Simulation summary

Compound  Space group  Case  experiment  Functional  Remark  Result
intermetallic OsRhPtNi  Pmmm, no. 47  +1.2% biaxial strain in the (010) plane  -  DFT (r2SCAN)  -  mean density of states in a window of roughly ±0.2 eV centred on EF 1.423 states/eV per atom; ⟨vF⟩ 3.133 10⁵ m/s; strain energy Es 5.354 meV per atom; average in-plane normal stress (+ tensile, − compressive) 5.125 GPa
intermetallic Mn3Co  P63/mmc, no. 194  -  -  PET-OMat-S (machine-learned potential)  -  E_form -0.08 eV atom⁻¹
HoBi2O4Cl  P4/mmm  -  -  Hartree-Fock  -  calculated Eg 8.90 eV
WSSe  R3m, no. 160  -  -  HSE06+D3(BJ)  -  volume 17.8 Å³/atom
W2NbGe2Si4  Fmm2, no. 42  -  -  hybrid DFT (HSE06)  doubtful: it includes the strain energy of another functional's geometry  E_form -0.28 eV atom⁻¹
intermetallic ZrPt7  Fm-3m, no. 225  -  -  PET-OMAD-S (machine-learned potential)  -  volume 15.4 Å³/atom
La5SbBi4  I4/m, no. 87  +2% uniaxial strain along [001]  -  DFT (r2SCAN)  -  volume 37.1 Å³/atom
BiNiO3  R3m  -  -  CHGNet 0.3.0 (machine-learned potential)  -  bulk modulus K 80 GPa
naphthalene (C10H8)  -  at 1.5 GPa  C10H8 (P21/c) at ambient pressure: band gap 5.5 eV (upper end of the quoted range of measured gaps)  DD-RSH-CAM  -  calculated smallest direct gap 5.199 eV
Fe3Al2Ga  P-3m1  -  -  DFT (LDA)  -  mean density of states in a window of roughly ±0.2 eV centred on EF 1.091 states/eV per atom; degree of spin polarisation around EF -62.59 %; VRH shear modulus G 112.8 GPa; Young's modulus (Voigt–Reuss–Hill average) 286.5 GPa; elastic modulus C11 389.2 GPa; elastic modulus C12 132.7 GPa
intermetallic Pu3Sn  P4mm, no. 99  -  -  DFT (PBEsol)  -  volume 23.5 Å³/atom
C8H6S2  P21/c  +1.5% uniaxial strain along [001], other dimensions held  -  SCAN  -  calculated Eg 2.83 eV
MoHfCN  P3m1, no. 156  -  -  OFR2  -  mean density of states in a window of roughly ±0.2 eV centred on EF 0.378 states/eV per atom
Ge2Si2C  Imm2, no. 44  -3.6% biaxial strain in the (100) plane, other dimensions held  -  DFT (r2SCAN)  -  mean density of states in a window of roughly ±0.2 eV centred on EF 0.047 states/eV per atom; strain energy Es 39.53 meV per atom; average in-plane normal stress (+ tensile, − compressive) -11.13 GPa
praseodymium copper oxide PrCuO3  R-3c, no. 167  +1.12% shear strain between [11-20] and [0001]  -  hybrid DFT (HSE06)  doubtful  maximum atom-resolved spin moment 1.874 Bohr magnetons
Al5Cu2NiCoRu  Amm2, no. 38  -1.2% uniaxial strain along [001]  -  DFT (r2SCAN)  -  calculated Eg 0.00 eV